1. L12 FeNi3 [Pm-3m]: BLYP calculated band gap 0.00 eV
2. trigonal Ga2NAs [No. 156], (11-20) surface plane, 3.6 Å thick layer: GGA-PBE calculated band gap 2.00 eV
3. In2Ga2AlP5 [R3m], (11-20) surface, 4.0 Å film: r²SCAN calculated band gap 2.19 eV
4. monoclinic Ga5AlP6 [No. 8]: rSCAN calculated band gap 1.90 eV
5. indium arsenide, film with its surfaces parallel to the (110) planes, approx. thickness 9 Å, Sb instead of the outermost As: GGA-PBE calculated band gap 0.49 eV
6. xenotime yttrium phosphate, (110) surface plane, 4.9 Å thick layer: DFT-LDA calculated band gap 4.41 eV [lab value: bulk YPO4 (I41/amd): optical gap = 8.55 eV (powder, 7 K, exciton peak in VUV luminescence excitation spectrum)]
7. hexagonal TaPbS2 [No. 194]: r²SCAN+rVV10 calculated band gap 0.00 eV [lab value: band gap = 0 eV (a metal, no gap)]
8. antifluorite magnesium silicide, (110) surface plane, 11.2 Å thick layer: GGA-PBEsol calculated band gap 0.27 eV [lab value: bulk Mg2Si (antifluorite, Fm-3m): band gap = 0.77 eV (0 K)]
9. GeSnO4 [Cmmm]: HSE06@PBE calculated band gap 2.35 eV
10. monoclinic BiSbSeSTe [No. 8]: HSE06@PBE calculated band gap 1.15 eV
11. trigonal PbSbAsO6 [No. 149]: HSE06@PBE calculated band gap 3.10 eV
12. vacancy-ordered double perovskite K2PtBr6 [Fm-3m], (111) surface, 6.1 Å film: r²SCAN+rVV10 calculated band gap 1.80 eV